Simulation summary

formula & symmetry & case & theory & remark & result & observed \\
\hline
rhombohedral Cd$_5$SSe$_2$Te$_2$ & R3m, rhombohedral & [0001] axis strained uniaxially by -1% & SevenNet-0 (machine-learned potential) & - & average volume per atom 32 Å^3/atom & - \\
HfVNb2N4 & P2/m & - & SevenNet-0 (machine-learned potential) & - & formation energy per atom -1.1 eV/atom & - \\
orthorhombic antimony sulfide iodide (SbSI) & Pnma, orthorhombic & - & PBE+D3(BJ) & - & crystal density 5.393 g cm⁻³; average distance from each atom to its closest neighbor 2.711 Å; cell length a 8.434 Å; b lattice parameter 4.056 Å; lattice constant c 10.11 Å; ⟨d⟩ from the I site to its 2 NNs 3.119 Å & density 5.33 g/cm³ (308 K, X-ray), a = 8.533, b = 4.104, c = 10.142 Å (powder, 300 K, synchrotron XRD, on the paper's own axes) \\
tetragonal TiZrO$_4$ & P$\bar{4}$m2, tetragonal & - & PBE+U & - & average volume per atom 11 Å^3/atom & - \\
monoclinic Hg$_5$SeTe$_4$ & Cm, monoclinic & +1% biaxial strain parallel to (001) & RPBE & - & calculated bandgap energy 0.0 eV & - \\
ZrVN2 & P-3m1 & -4.5% biaxial strain in the (0001) plane & SevenNet-l3i5 (machine-learned potential) & - & minimum optical phonon frequency ω$_{min}$ at the Γ point (imaginary modes negative) 148.3 cm^-1 & - \\
rhombohedral CuFe & R$\bar{3}$m, rhombohedral & - & DFT (PBEsol) & - & density of states N(E) averaged over approximately E$_F$ ± 0.2 eV 0.885 states/eV per atom; average Fermi velocity 3.755 10⁵ m/s; spin polarization near the Fermi level -38.43 %; maximum local spin moment 2.220 μ_B & Fe0.5Cu0.5 (alloy, Fm-3m): ordered moment 2.35 μB (for Fe, low-temperature saturation magnetization) \\
tetragonal TiSi$_3$O$_8$ & P$\bar{4}$m2, tetragonal & uniaxial [001] strain of +2%, laterally clamped & DFT (PBEsol) & - & E$_{strained}$ − E$_{unstrained}$ 3.495 meV per atom; stress along the uniaxial loading direction (positive for tension) 3.265 GPa & - \\
tetragonal LiMnF$_4$ & I4$_1$/amd, tetragonal & - & PBE+U & not the ground state & calculated bandgap energy 2.2 eV & - \\
orthorhombic MnFe$_2$Pt$_3$Ni$_6$ & Pmm2, orthorhombic & - & PET-OMat-S (machine-learned potential) & - & average volume per atom 12 Å^3/atom & - \\
orthorhombic MgZnF$_4$ & Cmmm, orthorhombic & uniaxial [010] strain of +1.6%, laterally clamped & HSE06@PBE & - & calculated minimum direct band gap 7.704 eV & - \\
WMoTe4 & P-3m1 & -1.5% biaxial strain in the (0001) plane & rev-vdW-DF2 & - & out-of-plane strain normal to (0001) 0.775 % & - \\
Mn$_{3}$YCa$_{2}$O$_{8}$ & P4/mmm, #123 & - & PBE+U & - & average volume per atom 12 Å^3/atom & - \\
orthorhombic PbGe$_3$S$_2$Se$_2$ & Imm2, orthorhombic & - & GLLB-SC & - & directional harmonic mean hole mass ⟨1/m$_h$*⟩⁻¹ 0.133 m_e & - \\
rhombohedral In$_3$ScO$_6$ & R$\bar{3}$, rhombohedral & ordered R$\bar{3}$ structure with 12% unlike-atom pairs & SevenNet-0 (machine-learned potential) & - & average volume per atom 13 Å^3/atom & - \\
rhombohedral AlCu & R$\bar{3}$m, rhombohedral & biaxially strained by -3% in the (0001) plane, cell otherwise fixed & DFT (PBE) & - & density of states N(E) averaged over approximately E$_F$ ± 0.2 eV 0.317 states/eV per atom; average Fermi velocity 8.573 10⁵ m/s & - \\
Ruddlesden-Popper Sr$_2$HfO$_4$ & I4/mmm, tetragonal & - & DFT (PBEsol) & without LO-TO splitting & highest optical phonon frequency at Γ 624 cm^-1 & - \\
hexagonal Ru$_6$MoSi$_6$ & P6/mmm, hexagonal & using the Co$_6$MoSi$_6$ cell parameters & DFT (PBE) & - & average distance from each atom to its closest neighbor 2.345 Å; ⟨d⟩ from the Ru site to its 10 NNs 2.403 Å & - \\
CuAu-ordered AlGaN$_2$ & P$\bar{4}$m2, tetragonal & - & DFT-LDA & - & average volume per atom 11 Å^3/atom & - \\
spinel cobalt rhodite & - & +2% biaxial strain parallel to (001) & r2SCAN meta-GGA & - & average volume per atom 11 Å^3/atom & - \\
hexagonal Mo$_2$SeTe$_3$ & P$\bar{6}$m2, hexagonal & -0.5% biaxial strain parallel to (0001) & rev-vdW-DF2 & - & E$_{strained}$ − E$_{unstrained}$ 0.720 meV per atom; average in-plane stress (σ$_{xx}$ + σ$_{yy}$)/2 (tensile > 0) -0.858 GPa & - \\
rhombohedral Cd$_3$Zn$_2$S$_3$Se$_2$ & R3m, rhombohedral & [1$\bar{1}$00] axis strained uniaxially by -1.5% & Stillinger-Weber (force field) & - & average volume per atom 24 Å^3/atom & - \\
molybdenum diselenide (MoSe$_2$) & - & nanosheet, -2.4% in-plane uniaxial strain perpendicular to the shortest lattice vector & GFN1-xTB (tight binding) & without LO-TO splitting & highest optical phonon frequency at Γ 306 cm^-1 & - \\
monoclinic Ge$_8$S$_3$Se$_5$ & C2/m, monoclinic & - & DFT (PBEsol) & - & formation energy per atom -0.3 eV/atom & - \\